DFT results

monoclinic TlKMg2Cs2Te4 (Cm)
functional: r²SCAN
average electron effective mass: 0.70 m_0

orthorhombic SbNS2Cl6 (Immm)
functional: HSE06+D3
calculated bandgap: 2.97 eV

tetragonal GaRuMn2 (P4/mmm), at 2 GPa
functional: r²SCAN
a: 3.678 Å
c: 4.013 Å
ρ: 8.587 g/cm³
mean nearest-neighbour distance: 2.601 Å
shortest Ga–neighbor distance in the first coordination shell: 2.601 Å
largest Ga–ligand distance in the first coordination shell: 2.722 Å

trigonal Co2Ag2In3Sb3 (P3m1)
functional: r²SCAN
elastic tensor component C33: 88.03 GPa
elastic tensor component C44: 31.88 GPa
Poisson's ratio (Voigt–Reuss–Hill average): 0.357
longitudinal sound speed in the polycrystalline material: 3.619 km/s
isotropic aggregate V_S: 1.708 km/s
θ_D from elastic constants: 206.6 K

monoclinic IrCs4S4 (C2/m), +3% uniaxial strain along [100]
functional: r2SCAN+D3(BJ)
remark: not the ground state
average volume per atom: 34.6 Å³ per atom

cubic CuZn3O4 (P-43m)
functional: LDA
ΔE_f: -1.37 eV/atom

In5Sn2 (C2/m), +1% uniaxial strain along [100]
functional: r²SCAN
remark: doubtful
electronic DOS in a window of about ±0.2 eV centered on the Fermi energy: 0.441 states/eV per atom

YTaN2 (P3m1), P3m1 order with 25% unlike pairs
functional: GGA-PBEsol
ΔE_f: -1.47 eV/atom

orthorhombic RuOCl2 (Immm), at 2 GPa
functional: optB88-vdW
average volume per atom: 17.6 Å³ per atom

monoclinic Cr2WTaC4 (C2/m)
functional: HSE06
net spin moment: 0.61 μB/atom

scheelite VLuO4, +0.8% biaxial strain in the (001) plane
functional: HSE06
calculated minimum direct band gap: 4.281 eV
directional harmonic mean hole mass ⟨1/m_h*⟩⁻¹: 2.311 m_0
energy relative to the unstrained structure: 1.294 meV/atom
mean in-plane stress σ_∥ (positive = tensile): 2.352 GPa
experiment: unstrained VLuO4 (I41/amd): band gap 3.76 eV (optical absorption)

HfSiO4 (Cmmm), -2.4% biaxial strain in the (010) plane
functional: LDA
average electron effective mass: 0.59 m_0

Lu3PbC (Pm-3m)
functional: GGA-PBEsol
bulk modulus: 91 GPa

tetragonal Sn2Ag2Ca (I4/mmm)
functional: PET-OMat-S (machine-learned potential)
frequency of the lowest Γ-point optical mode (negative values denote imaginary frequencies): 37.55 1/cm

orthorhombic Co2MnCrZr2 (Cmcm), +1.5% biaxial strain in the (100) plane
functional: SevenNet-l3i5 (machine-learned potential)
energy relative to the unstrained structure: 5.292 meV/atom
mean in-plane stress σ_∥ (positive = tensile): 3.841 GPa

Ca5PdAu4 (P4/mmm)
functional: HSE06
remark: doubtful: the k-mesh, or the interpolation on it, may be too coarse
electronic DOS in a window of about ±0.2 eV centered on the Fermi energy: 0.454 states/eV per atom